Computed values

## hexagonal BI3 (space group No. 176)
DFT-HSE06 results
computed energy band gap: 3.55 eV

## hexagonal KTi2B3O9 (space group No. 176)
r²SCANh results
computed energy band gap: 4.55 eV

## orthorhombic CoBeB (cobalt beryllium boride) (space group No. 33)
DFT-r2SCAN results
density: 5.67 g/cm³
atomisation energy per atom: 5.02 eV/atom
DOS at EF: 0.103 per eV per atom

## cubic Li3Sc4Pt4Si4 (lithium scandium platinum silicide) (space group No. 215)
DFT-r2SCAN results
magnetic moment: 0.00 μ_B/atom

## tetragonal Li2CrF4 (lithium chromium fluoride) (space group No. 82)
r²SCAN+U results
cell volume per atom: 12.2 Å^3/atom

## triclinic Na2Co5O10 (sodium cobalt oxide) (space group No. 1)
r²SCAN+U results
density: 4.36 g/cm³
formation energy ΔEcp relative to the most competing phases: 31 meV atom⁻¹

## orthorhombic Ca2MnO3 (calcium manganese oxide) (space group No. 71)
DFT-HSE06 results
decrease in HSE06 Eg on switching to the FM configuration: 0.92 eV
HSE06 band gap Eg for ferromagnetic ordering: 3.29 eV

## Ca2PbIrO6 (space group P21)
DFT-HSE06 results
computed energy band gap: 1.24 eV

## MgTi2O4 (space group I41/a)
r²SCAN+U results
density: 3.89 g/cm³
formation energy ΔEcp relative to the most competing phases: -13 meV atom⁻¹
experiment: MgTi2O4 (spinel, Fd-3m): density = 4.05 g/cm³ (pycnometry)

## tetragonal Re2NiAl2 intermetallic (space group No. 139)
DFT-r2SCAN results
bulk modulus: 234 GPa

## Na3PS4 (space group I-43m)
DD-r²SCANH results
computed energy band gap: 4.49 eV
experiment: Na3PS4 (P-421c): band gap = 4.05 eV (powder, UV-vis diffuse reflectance)

## triclinic CdZnV2O6 (cadmium zinc vanadium oxide) (space group No. 2)
DFT-r2SCAN results
shear modulus G: 36 GPa
elastic modulus: 96 GPa

## LiBeAsO3 (space group P21)
DFT-HSE06 results
cell volume per atom: 11.7 Å^3/atom

## rock-salt EuSe (space group No. 225)
DFT-HSE06 results
computed smallest valence-to-conduction band separation at the same k-point: 1.26 eV
density: 6.40 g/cm³
experiment: density = 6.45 g/cm³ (halite)

## monoclinic Mg4FeO5 (magnesium iron oxide) (space group No. 8)
r²SCAN+U results
remark: the magnetic order is undecided
magnetic moment: 0.40 μ_B/atom

## monoclinic Sr2CuO6H6 (space group No. 14)
DFT-r2SCAN results
density: 3.98 g/cm³
formation energy ΔEcp relative to the most competing phases: -12 meV atom⁻¹
atomisation energy per atom: 4.22 eV/atom